Calculations on calcium hafnate (R-3, #148) with PET-OMat-S (machine-learned potential) yield an average lattice thermal conductivity at 300 K of 7.705 W m⁻¹ K⁻¹, a phonon thermal conductivity κph in the plane normal to c at 300 K of 8.290 W m⁻¹ K⁻¹, a c-axis phonon thermal conductivity κph at T = 300 K of 6.536 W m⁻¹ K⁻¹ and an isotopically pure lattice thermal conductivity κ_pure at 300 K, averaged over x, y and z of 7.743 W m⁻¹ K⁻¹.

Calculations on HfSe2 (R-3m) (at 1 GPa) with PET-OMat-S+D3(BJ) (machine-learned potential) yield an average lattice thermal conductivity at 300 K of 7.052 W m⁻¹ K⁻¹, a phonon thermal conductivity κph in the plane normal to c at 300 K of 9.362 W m⁻¹ K⁻¹, a c-axis phonon thermal conductivity κph at T = 300 K of 2.431 W m⁻¹ K⁻¹ and an isotopically pure lattice thermal conductivity κ_pure at 300 K, averaged over x, y and z of 7.127 W m⁻¹ K⁻¹.

Calculations on ZnAl2GeN4 (I-42m, #121) with PET-OMat-S (machine-learned potential) yield an average lattice thermal conductivity at 300 K of 62.34 W m⁻¹ K⁻¹, a phonon thermal conductivity κph in the plane normal to c at 300 K of 65.81 W m⁻¹ K⁻¹, a c-axis phonon thermal conductivity κph at T = 300 K of 55.41 W m⁻¹ K⁻¹ and an isotopically pure lattice thermal conductivity κ_pure at 300 K, averaged over x, y and z of 68.13 W m⁻¹ K⁻¹.

With DFT-r2SCAN, we obtain for SrPbMo2O8 (I-4) an average lattice thermal conductivity at 300 K of 1.585 W m⁻¹ K⁻¹, a phonon thermal conductivity κph in the plane normal to c at 300 K of 1.664 W m⁻¹ K⁻¹, a c-axis phonon thermal conductivity κph at T = 300 K of 1.427 W m⁻¹ K⁻¹ and an isotopically pure lattice thermal conductivity κ_pure at 300 K, averaged over x, y and z of 1.591 W m⁻¹ K⁻¹.

With DFT-r2SCAN, we obtain for CsZnSb (R3m, #160) an average lattice thermal conductivity at 300 K of 1.690 W m⁻¹ K⁻¹, a phonon thermal conductivity κph in the plane normal to c at 300 K of 2.062 W m⁻¹ K⁻¹, a c-axis phonon thermal conductivity κph at T = 300 K of 0.946 W m⁻¹ K⁻¹ and an isotopically pure lattice thermal conductivity κ_pure at 300 K, averaged over x, y and z of 1.720 W m⁻¹ K⁻¹.

With PET-OMat-S (machine-learned potential), we obtain for InAlO3 (R3m, #160) (at 12 GPa) an average lattice thermal conductivity at 300 K of 35.87 W m⁻¹ K⁻¹, a phonon thermal conductivity κph in the plane normal to c at 300 K of 37.94 W m⁻¹ K⁻¹, a c-axis phonon thermal conductivity κph at T = 300 K of 31.72 W m⁻¹ K⁻¹ and an isotopically pure lattice thermal conductivity κ_pure at 300 K, averaged over x, y and z of 35.95 W m⁻¹ K⁻¹.

With PET-OMAD-S (machine-learned potential), we obtain for Sc2InAl3N6 (P-3m1) (+1.6% biaxial strain in the (0001) plane) an average lattice thermal conductivity at 300 K of 8.579 W m⁻¹ K⁻¹, a phonon thermal conductivity κph in the plane normal to c at 300 K of 8.852 W m⁻¹ K⁻¹, a c-axis phonon thermal conductivity κph at T = 300 K of 8.032 W m⁻¹ K⁻¹ and an isotopically pure lattice thermal conductivity κ_pure at 300 K, averaged over x, y and z of 8.582 W m⁻¹ K⁻¹.

With PET-OMAD-S (machine-learned potential), we obtain for ordered Sn0.25Si0.75 (P-3m1, #164) an average lattice thermal conductivity at 300 K of 30.93 W m⁻¹ K⁻¹, a phonon thermal conductivity κph in the plane normal to c at 300 K of 36.09 W m⁻¹ K⁻¹, a c-axis phonon thermal conductivity κph at T = 300 K of 20.62 W m⁻¹ K⁻¹ and an isotopically pure lattice thermal conductivity κ_pure at 300 K, averaged over x, y and z of 33.71 W m⁻¹ K⁻¹.

With PET-OMat-S (machine-learned potential), we obtain for GaAl5N6 (P3m1, #156) an average lattice thermal conductivity at 300 K of 115.1 W m⁻¹ K⁻¹, a phonon thermal conductivity κph in the plane normal to c at 300 K of 141.0 W m⁻¹ K⁻¹, a c-axis phonon thermal conductivity κph at T = 300 K of 63.31 W m⁻¹ K⁻¹ and an isotopically pure lattice thermal conductivity κ_pure at 300 K, averaged over x, y and z of 118.7 W m⁻¹ K⁻¹.

With PET-OMat-S (machine-learned potential), we obtain for AlB2P3 (P3m1, #156) an average lattice thermal conductivity at 300 K of 63.14 W m⁻¹ K⁻¹, a phonon thermal conductivity κph in the plane normal to c at 300 K of 74.23 W m⁻¹ K⁻¹, a c-axis phonon thermal conductivity κph at T = 300 K of 40.96 W m⁻¹ K⁻¹ and an isotopically pure lattice thermal conductivity κ_pure at 300 K, averaged over x, y and z of 64.82 W m⁻¹ K⁻¹.

Calculations on ordered In0.75Al0.25Sb (P3m1, #156) with PET-OMAD-S (machine-learned potential) yield an average lattice thermal conductivity at 300 K of 7.171 W m⁻¹ K⁻¹, a phonon thermal conductivity κph in the plane normal to c at 300 K of 7.766 W m⁻¹ K⁻¹, a c-axis phonon thermal conductivity κph at T = 300 K of 5.980 W m⁻¹ K⁻¹ and an isotopically pure lattice thermal conductivity κ_pure at 300 K, averaged over x, y and z of 7.209 W m⁻¹ K⁻¹.

Experiment gives ZnWO4 (P2/c) a thermal conductivity of 4.76 W/(m K) (along a, 300 K, steady-state longitudinal heat flow). Calculations on monoclinic zinc tungstate with PET-OMAD-S (machine-learned potential) yield an average lattice thermal conductivity at 300 K of 4.063 W m⁻¹ K⁻¹ and an isotopically pure lattice thermal conductivity κ_pure at 300 K, averaged over x, y and z of 4.086 W m⁻¹ K⁻¹.

With PET-OMat-S (machine-learned potential), we obtain for B2NP (Pmc2_1, #26) (+3.6% biaxial strain in the (001) plane) an average lattice thermal conductivity at 300 K of 28.86 W m⁻¹ K⁻¹ and an isotopically pure lattice thermal conductivity κ_pure at 300 K, averaged over x, y and z of 29.76 W m⁻¹ K⁻¹.

With PET-OMat-S+D3(BJ) (machine-learned potential), we obtain for Al6As5Sb (P3m1) (-3% biaxial strain in the (0001) plane) an average lattice thermal conductivity at 300 K of 19.22 W m⁻¹ K⁻¹, a phonon thermal conductivity κph in the plane normal to c at 300 K of 22.61 W m⁻¹ K⁻¹, a c-axis phonon thermal conductivity κph at T = 300 K of 12.43 W m⁻¹ K⁻¹ and an isotopically pure lattice thermal conductivity κ_pure at 300 K, averaged over x, y and z of 19.27 W m⁻¹ K⁻¹.

Calculations on ordered Ga0.125Al0.875N (P3m1, #156) with PET-OMAD-S (machine-learned potential) yield an average lattice thermal conductivity at 300 K of 144.8 W m⁻¹ K⁻¹, a phonon thermal conductivity κph in the plane normal to c at 300 K of 186.1 W m⁻¹ K⁻¹, a c-axis phonon thermal conductivity κph at T = 300 K of 62.39 W m⁻¹ K⁻¹ and an isotopically pure lattice thermal conductivity κ_pure at 300 K, averaged over x, y and z of 147.9 W m⁻¹ K⁻¹.

With DFT-r2SCAN, we obtain for MgZn2O3 (P-3m1, #164) an average lattice thermal conductivity at 300 K of 8.998 W m⁻¹ K⁻¹, a phonon thermal conductivity κph in the plane normal to c at 300 K of 9.592 W m⁻¹ K⁻¹, a c-axis phonon thermal conductivity κph at T = 300 K of 7.811 W m⁻¹ K⁻¹ and an isotopically pure lattice thermal conductivity κ_pure at 300 K, averaged over x, y and z of 9.165 W m⁻¹ K⁻¹.

As measured, unstrained SnO2 (P42/mnm) has a thermal conductivity of 30.3 W/(m K) (ceramic, 311 K, 98% SnO2, bulk density 6.62 g/cm3) and a thermal conductivity of 98 W/(m K) (along c, 300 K). As measured, unstrained SnO2 (rutile, P42/mnm) has a thermal conductivity of 55 W/(m K) (in the basal plane). With PET-OMat-S+D3(BJ) (machine-learned potential), we obtain for rutile tin dioxide (P4_2/mnm, #136) (-2% biaxial strain in the (110) plane) an average lattice thermal conductivity at 300 K of 39.70 W m⁻¹ K⁻¹, a phonon thermal conductivity κph in the plane normal to c at 300 K of 33.13 W m⁻¹ K⁻¹, a c-axis phonon thermal conductivity κph at T = 300 K of 52.85 W m⁻¹ K⁻¹ and an isotopically pure lattice thermal conductivity κ_pure at 300 K, averaged over x, y and z of 41.90 W m⁻¹ K⁻¹.

Calculations on ordered Cd0.75Zn0.25S (P-43m, #215) (at 3 GPa) with DFT-r2SCAN yield an average lattice thermal conductivity at 300 K of 7.574 W m⁻¹ K⁻¹ and an isotopically pure lattice thermal conductivity κ_pure at 300 K, averaged over x, y and z of 7.887 W m⁻¹ K⁻¹.

Calculations on ordered Al0.5Ga0.5Sb (R3m, #160) (4 + 4 superlattice) with PET-MAD-S 1.6 (machine-learned potential) yield an average lattice thermal conductivity at 300 K of 32.55 W m⁻¹ K⁻¹, a phonon thermal conductivity κph in the plane normal to c at 300 K of 35.42 W m⁻¹ K⁻¹, a c-axis phonon thermal conductivity κph at T = 300 K of 26.81 W m⁻¹ K⁻¹ and an isotopically pure lattice thermal conductivity κ_pure at 300 K, averaged over x, y and z of 33.13 W m⁻¹ K⁻¹.

With PET-OMat-S (machine-learned potential), we obtain for BeZnS2 (P-4m2, #115) (+3% uniaxial strain along [001]) an average lattice thermal conductivity at 300 K of 22.57 W m⁻¹ K⁻¹, a phonon thermal conductivity κph in the plane normal to c at 300 K of 25.53 W m⁻¹ K⁻¹, a c-axis phonon thermal conductivity κph at T = 300 K of 16.64 W m⁻¹ K⁻¹ and an isotopically pure lattice thermal conductivity κ_pure at 300 K, averaged over x, y and z of 24.43 W m⁻¹ K⁻¹.

When unstrained InSe (R3m) is measured, the thermal conductivity is 0.76 W/(m K) (along c, 295 K, time-domain thermoreflectance). When unstrained InSe (γ, R3m) is measured, the thermal conductivity is 10.42 W/(m K) (in the basal plane) and the thermal conductivity is 0.76 W/(m K) (along c). With PET-OMat-S+D3(BJ) (machine-learned potential), we obtain for γ-InSe (R3m) (-3% biaxial strain in the (0001) plane) an average lattice thermal conductivity at 300 K of 7.656 W m⁻¹ K⁻¹, a phonon thermal conductivity κph in the plane normal to c at 300 K of 10.69 W m⁻¹ K⁻¹, a c-axis phonon thermal conductivity κph at T = 300 K of 1.579 W m⁻¹ K⁻¹ and an isotopically pure lattice thermal conductivity κ_pure at 300 K, averaged over x, y and z of 7.821 W m⁻¹ K⁻¹.

Calculations on AgAlO2 (P63/mmc) with DFT-PBEsol yield an average lattice thermal conductivity at 300 K of 42.13 W m⁻¹ K⁻¹, a phonon thermal conductivity κph in the plane normal to c at 300 K of 46.22 W m⁻¹ K⁻¹, a c-axis phonon thermal conductivity κph at T = 300 K of 33.94 W m⁻¹ K⁻¹ and an isotopically pure lattice thermal conductivity κ_pure at 300 K, averaged over x, y and z of 42.66 W m⁻¹ K⁻¹.

With DFT-PBEsol, we obtain for AuZn2AlTe4 (I-42m) (remark: doubtful: two programs disagree under PBEsol) an average lattice thermal conductivity at 300 K of 2.323 W m⁻¹ K⁻¹, a phonon thermal conductivity κph in the plane normal to c at 300 K of 2.456 W m⁻¹ K⁻¹ and an isotopically pure lattice thermal conductivity κ_pure at 300 K, averaged over x, y and z of 2.343 W m⁻¹ K⁻¹.

Experiment gives unstrained AlP (F-43m) a thermal conductivity of 0.9 W/(cm K) (300 K). Experiment gives unstrained AlP (cubic, F-43m) a thermal conductivity of 92 W/(m K). Experiment gives unstrained AlP (zincblende, F-43m) a thermal conductivity of 0.9 W/(cm K). With PET-OMAD-S (machine-learned potential), we obtain for AlP (P42/mnm) (-3% uniaxial strain along [001]) an average lattice thermal conductivity at 300 K of 32.41 W m⁻¹ K⁻¹, a phonon thermal conductivity κph in the plane normal to c at 300 K of 29.20 W m⁻¹ K⁻¹, a c-axis phonon thermal conductivity κph at T = 300 K of 38.84 W m⁻¹ K⁻¹ and an isotopically pure lattice thermal conductivity κ_pure at 300 K, averaged over x, y and z of 32.41 W m⁻¹ K⁻¹.